First-principles data

When manganese pyroantimonate (Mn2Sb2O7) in P31 is calculated with r2SCAN+U, the atomic volume is 12.0 Å3/atom. In experiments on Mn2Sb2O7 (P3121), the volume is 11.81 Å³/atom (diffraction).

We ran r²SCAN on AlLaZn10 (321) in I41/amd and found that its specific surface energy is 1.11 J m-2.

When zinc antimonate (ZnSb2O6) in P42/mnm is calculated with HSE, the net spin moment is 0.00 μ_B/atom.

We ran r2SCAN, for the best-conducting or the mean polarisation on Al2Cu13S16Sn in Pmm2 and found that its first plasmon energy Ep (best-conducting or mean polarisation) is 1.96 eV.

We ran r2SCAN+U on Fe3O6Rh in R3 and found that its net spin moment is 0.50 μ_B/atom.

We ran r2SCAN+DMFT at 600 K with no U on the anions and a fixed double counting on O4VW in P-1 (double counting: fixed, bands: r2scan, kelvin: 600, wavelength: 633) (remark: as a metal, which may be false) and found that its Eg from paramagnetic DMFT optics is 0.0 eV and its visible light transmittance of a 10 nm metal film (DMFT) is 73 %.

We ran r²SCAN on As2Hg in P21/c and found that its density is 7.04 g/cm3, its E_coh is 2.03 eV/atom and its DOS(EF) is 0.027 per eV per atom.

We ran r²SCAN on yttrium oxide fluoride (YOF) in P21/m and found that its shear modulus is 41 GPa and its Young's modulus is 107 GPa.